First-principles data

Q: What does PET-OMat-S (machine-learned potential) give for calcite-type manganese(II) carbonate (+0.5% uniaxial strain along [11-20])?
A: The energy relative to the unstrained cell is 0.129 meV/atom and the uniaxial stress, positive in tension is 0.784 GPa.

Task: estimate the DFT (PBEsol) result for tetragonal In$_{2}$Ba$_{3}$O$_{6}$ in I4/mmm, tetragonal.
Answer: volume 17.1 Å³/atom
As measured, it has a volume of 17.29 Å³/atom (diffraction).

Task: estimate the revTPSS result for trigonal SnZrTe$_{4}$ in P3m1, trigonal.
Answer: density of states within about 0.2 eV of the Fermi level 0.399 states/eV per atom

Q: What does DFT-LDA give for orthorhombic TaScB$_{2}$ in Pmn2$_{1}$, orthorhombic (+1.5% biaxial strain in the (010) plane)?
A: The density of states within about 0.2 eV of the Fermi level is 0.532 states/eV per atom.

Q: What does DFT (PBEsol) give for Pd3Co3GeSi2 in P-6?
A: The volume is 12.6 Å³/atom.

Q: What does SevenNet-l3i5 (machine-learned potential) give for monoclinic ZrHfLaRbO$_{6}$ in Cm, monoclinic (+3% shear strain between [010] and [001])?
A: The energy relative to the unstrained cell is 2.571 meV/atom and the shear stress is 2.047 GPa.

Task: estimate the DFT (PBE) result for rhombohedral ordered Zn$_{0.5}$Hg$_{0.5}$Se$_{0.5}$Te$_{0.5}$ in R3m, rhombohedral.
Answer: density 6.540 g/cm³, mean distance to the nearest neighbour 2.643 Å, lattice constant a 4.374 Å, lattice constant c 21.73 Å and mean distance from the Zn site to its 4 nearest neighbours 2.627 Å

Task: estimate the MACE-MPA-0 (machine-learned potential) result for monoclinic ordered Mg$_{0.5}$Cd$_{0.25}$Zn$_{0.25}$O in Pm, monoclinic (remark: without LO-TO splitting).
Answer: top optical phonon 525 cm-1

Task: estimate the MACE-MPA-0 (machine-learned potential) result for Y2Al5In in I4/mmm.
Answer: shear modulus (Hill average) 50.35 GPa, Young's modulus (Hill average) 121.1 GPa, elastic constant C11 139.6 GPa, elastic constant C12 24.14 GPa, elastic constant C13 40.35 GPa and elastic constant C33 121.8 GPa

Task: estimate the PBEsol+U result for tetragonal Ti$_{2}$LaKO$_{6}$ in I$\bar{4}$2m, tetragonal (+2% uniaxial strain along [001]).
Answer: energy relative to the unstrained cell 3.680 meV/atom and uniaxial stress, positive in tension 4.830 GPa

Q: What does r2SCAN meta-GGA give for orthorhombic InLiOTe in Pmm2, orthorhombic (-0.75% biaxial strain in the (001) plane) (remark: doubtful: it relaxed to a cell whose proportions differ from the given one's by over 8%; without LO-TO splitting)?
A: The top optical phonon is 440 cm-1.

Q: What does WC give for L11 CuNi in R$\bar{3}$m, rhombohedral (-2.4% uniaxial strain along [1-100], other dimensions held)?
A: The density of states within about 0.2 eV of the Fermi level is 0.778 states/eV per atom and the mean Fermi velocity is 3.774 10⁵ m/s.

Q: What does TPSS give for tetragonal Ti$_{2}$HfSr$_{3}$O$_{9}$ in P4/mmm, tetragonal?
A: The calculated band gap is 1.89 eV.

Q: What does r2SCAN meta-GGA give for alpha-PbO2-type stannic oxide?
A: The energy of formation is -1.85 eV/atom.
Measurements on SnO2 (P42/mnm) find a formation enthalpy of -138.1 kcal/mol, or -1.996 eV/atom (291 K).

Task: estimate the DFT (PBEsol) result for trigonal AlGa$_{5}$Sb$_{6}$ in P3m1, trigonal (remark: without LO-TO splitting).
Answer: top optical phonon 320 cm-1

Task: estimate the DFT (PBE) result for monoclinic ordered Hf$_{0.5}$Ti$_{0.5}$O$_{2}$ in P2$_{1}$/c, monoclinic.
Answer: shortest distance from Ti to its first shell of neighbours 1.957 Å and longest distance from Ti to its first shell of neighbours 2.037 Å

Q: What does rev-vdW-DF2 give for Li2Co3F8 in R-3m?
A: The density is 3.796 g/cm³, the mean distance to the nearest neighbour is 2.004 Å, the lattice constant a is 5.904 Å, the lattice constant c is 14.90 Å and the mean distance from the Co site to its 6 nearest neighbours is 2.036 Å.

Task: estimate the DFT (PBEsol) result for rhombohedral ordered PbS$_{0.6}$Te$_{0.4}$ in R$\bar{3}$m, rhombohedral.
Answer: lattice constant a 4.324 Å, lattice constant c 52.90 Å, density 8.067 g/cm³, mean distance to the nearest neighbour 3.015 Å, shortest distance from Te to its first shell of neighbours 3.188 Å and longest distance from Te to its first shell of neighbours 3.191 Å

Q: What does SevenNet-0 (machine-learned potential) give for NbZrTiO6 in P3m1?
A: The shear modulus (Hill average) is 84.48 GPa, the Young's modulus (Hill average) is 223.6 GPa, the elastic constant C11 is 326.1 GPa, the elastic constant C12 is 147.3 GPa, the elastic constant C13 is 171.2 GPa and the elastic constant C33 is 272.5 GPa.

Q: What does HSE06@PBE give for rhombohedral NbTaLiAgO$_{6}$ in R3, rhombohedral (on the lattice of NaLiTaNbO6)?
A: The calculated band gap is 4.21 eV.

Task: estimate the DFT (PBE) result for tetragonal ordered Sr$_{0.5}$Ca$_{0.5}$SnO$_{3}$ in P4/mmm, tetragonal (remark: doubtful).
Answer: hole mass (harmonic mean over directions) 1.039 m_e

Q: What does DFT (PBE) give for Mg3ZnCd2S3Se3 in Cm (+3% uniaxial strain along [010], other dimensions held)?
A: The mean electron mass is 0.16 m_e.

Q: What does DFT (PBEsol) give for monoclinic NiCo$_{3}$Si$_{8}$ in C2/m, monoclinic (-0.5% uniaxial strain along [010])?
A: The density of states within about 0.4 eV of the Fermi level is 0.280 states/eV per atom, the energy relative to the unstrained cell is 0.221 meV/atom and the uniaxial stress, positive in tension is -1.056 GPa.

Task: estimate the MACE-MPA-0 (machine-learned potential) result for YIn2GaN4 in I4/mmm.
Answer: volume 12.8 Å³/atom

Q: What does rVV10 give for monoclinic ZnSiSe$_{3}$ in Cm, monoclinic (at 2 GPa)?
A: The hole mass (harmonic mean over directions) is 0.484 m_e.

Task: estimate the PW91 result for tetragonal Al$_{2}$CuNi in P4/mmm, tetragonal.
Answer: volume 12.8 Å³/atom

Task: estimate the LAK result for rhombohedral In$_{2}$NAs in R3m, rhombohedral.
Answer: density of states within about 0.2 eV of the Fermi level 0.154 states/eV per atom and mean Fermi velocity 3.597 10⁵ m/s

Task: estimate the DFT (PBE) result for GeSiN2O in Cm (-1.5% biaxial strain in the (001) plane).
Answer: calculated band gap 3.75 eV

Task: estimate the RPBE result for BaSrNb2O6 in P4/mmm (remark: doubtful: it includes the strain energy of another functional's geometry).
Answer: energy of formation -2.80 eV/atom

Q: What does EAM (force field) give for L12 PdAu3 in Pm-3m (-1.5% uniaxial strain along [001]) (remark: without LO-TO splitting)?
A: The top optical phonon is 148 cm-1.

Q: What does HSE06@PBE give for BiGaO3 in R-3 (on the lattice of BiInO3)?
A: The calculated band gap is 2.46 eV.

Task: estimate the PET-OMAD-S (machine-learned potential) result for hexagonal TiNbN$_{2}$ in P$\bar{6}$m2, hexagonal.
Answer: bulk modulus 272 GPa